First-principles data

YAlN$_{2}$ (P4/mmm, No. 123); DFT-r2SCAN; computed band gap: 0.93 eV
NaLaTi$_{2}$O$_{6}$ (I-42m, No. 121); DFT-HSE06; computed band gap: 3.46 eV
K$_{3}$CrF$_{7}$ (P4/mbm, No. 127), without spin polarization; DFT-PBE; computed band gap: 0.00 eV
rocksalt PbTe (Fm-3m, No. 225); DFT-HSE06; computed band gap: 1.04 eV [expt.: band gap 0.3 eV (rock-salt)]
SrIn$_{2}$As$_{2}$ (P6$_{3}$/mmc, No. 194); DFT (LDA); computed band gap: 0.00 eV
Sn$_{3}$SiO$_{8}$ (P3m1, No. 156); revPBE; computed band gap: 1.83 eV
Lu$_{2}$CoGa$_{8}$ (P4/mmm, No. 123); DFT-PBE; computed band gap: 0.00 eV [expt.: band gap 0 eV (a metal, no gap)]
ZrGeSi$_{2}$O$_{8}$ (C2, No. 5), ordered, space group C2, 100% unlike pairs; HSE06@PBE; computed band gap: 6.44 eV
Pb$_{2}$BiNbO$_{6}$ (Amm2, No. 38), (010) in-plane biaxial strain of -3%, no out-of-plane cell relaxation; mBJ; computed band gap: 2.41 eV
AlB$_{5}$N$_{6}$ (P-6m2, No. 187); PBE+D3(BJ); computed band gap: 2.39 eV
Li$_{2}$TaNbO$_{6}$ (R-3, No. 148), uniaxially strained by +0.75% along [0001]; HSE06@PBE; computed band gap: 4.70 eV
LiLuO$_{2}$ (I4$_{1}$/amd, No. 141); HSE06@PBE; computed band gap: 6.45 eV
sellaite (MgF$_{2}$); DFT-PBEsol; computed band gap: 6.92 eV [expt.: optical gap 11.8 eV (single crystal)]
HfTi$_{2}$VO$_{8}$ (P-4m2, No. 115), (001)-plane biaxial strain: +3.6%; vdW-DF2; computed band gap: 0.00 eV
wurtzite AlN, uniaxially strained by +1% along [0001]; GW (G0W0@LDA); computed band gap: 5.69 eV [expt.: unstrained AlN (2H, P63mc): band gap 6.2 eV (300 K)]
GeSi$_{5}$N$_{8}$ (Pm, No. 6), (001)-plane biaxial strain: -2.4%; vdW-DF-cx; computed band gap: 3.93 eV
Ge$_{5}$SiP$_{6}$ (Cm, No. 8), uniaxially strained by -1.2% along [100]; PBE0@PBE; computed band gap: 1.23 eV
KSrCO$_{3}$F (P-6m2, No. 187); HSE06@PBE; computed band gap: 5.85 eV [expt.: optical gap 6.36 eV (single crystal, UV transmission cut-off wavelength)]
Zn$_{4}$S$_{3}$Se (P3m1, No. 156), P = 1.5 GPa; DFT-PBEsol; computed band gap: 1.63 eV
Ba2TiSnO6 (Amm2), +2.4% uniaxial strain along [001], other dimensions held; PBEsol+U; computed band gap: 1.63 eV
Mg$_{2}$Zn$_{2}$S$_{3}$Se (P3m1, No. 156), (0001)-plane biaxial strain: +0.8%; DFT-PBEsol; computed band gap: 1.83 eV
Al4NPAs2 (R3m), at 3 GPa; B3LYP; computed band gap: 0.93 eV
KLuS$_{2}$ (R-3m, No. 166), P = 1 GPa; DFT-PBEsol; computed band gap: 1.98 eV [expt.: KLuS2 (R-3m): optical gap 4.03 eV (at room temperature, by photoluminescence excitation, on Eu-doped single-crystalline platelets)]
CsCl-type GdCd, fixed TmCd cell; DFT (LDA); computed band gap: 0.00 eV